Simulation summary

hexagonal Ce$_3$TaO$_6$Cl$_3$ (P6$_3$/m, no. 176) by PET-OMat-S (machine-learned potential) -> mean atomic volume 15.8 Å3/atom; vs experimental value: volume = 15.49 Å³/atom (diffraction)
orthorhombic TaNbC$_2$ (Imm2, no. 44), keeping the TaNbN$_2$ lattice by PBE -> average distance from each atom to its closest neighbor 2.235 Å, average nearest-neighbor distance at the 6-coordinate C site 2.236 Å
orthorhombic AuGaF$_4$ (Cmmm, no. 65) by PBE+D3(BJ) (remark: doubtful: the gap is so narrow that the bands may be inverted) -> hole effective mass (harmonic mean over directions) 1.984 m0
rhombohedral CsLaCl$_4$ (R-3m, no. 166) by SevenNet-0 (machine-learned potential) -> softest optical mode frequency at q = 0 (negative if unstable) 40.62 cm-1